Computed values

Compound; Space group; Case; Functional; Remark; Calculated VBM–CBM gap [eV]; measured
BiPTeZn; R3̄m, No. 166; using the YZnPTe cell parameters; HSE06+D3(BJ); -; 0.68; -
verbeekite (PdSe₂); -; -; HSE12; -; 0.70; PdSe2 (layered pentagonal, Pbca): band gap = 0.5 eV (optical transmission and reflection)
PdNiF₆ (palladium nickel fluoride); R3̄, No. 148; FM configuration; PBEsol; doubtful; 0.71; -
Sc2InGa2N5; P-1; P-1 order with 44% unlike pairs; HSE06; -; 3.21; -